{"formula": "GaAlNP", "sg": "P3m1", "case": "[0001] axis strained uniaxially by +2%", "xc": "DFT-LDA", "remark": "without LO-TO splitting", "highest optical phonon frequency at Γ [cm^-1]": 536}
{"formula": "Cd2Ta2O7", "sg": "Fd-3m", "xc": "GGA-PBEsol", "calculated E_gap [eV]": 2.00, "expt.": "band gap 3.35 eV"}
{"formula": "Ni4Ag3In3", "sg": "P2/m", "xc": "LAK", "mean density of states in a window of roughly ±0.2 eV centred on EF [states/eV per atom]": 0.563}
{"formula": "Ge2N2O", "sg": "Cmc21", "xc": "GGA-PBEsol", "calculated E_gap [eV]": 2.80}
{"formula": "D023 MnPd3", "case": "spin-polarized, FM", "xc": "GGA-PBEsol", "mean atomic volume [Å³ per atom]": 14.4, "expt.": "MnPd3 (I4/mmm): volume 14.83 Å³/atom (diffraction)"}
{"formula": "PbAl2ZrO6", "sg": "I-42m", "xc": "GGA-PBE", "hole eff. mass (directional harmonic avg.) [mₑ]": 0.753}
{"formula": "KInClBr", "sg": "P4mm", "xc": "GGA-PBEsol", "me* [mₑ]": 0.33}
{"formula": "rock-salt HfN", "sg": "Fm-3m", "xc": "GGA-PBEsol", "remark": "doubtful", "bulk modulus B [GPa]": 286, "expt.": "bulk modulus 306 GPa (rock salt, from single-crystal elastic constants)"}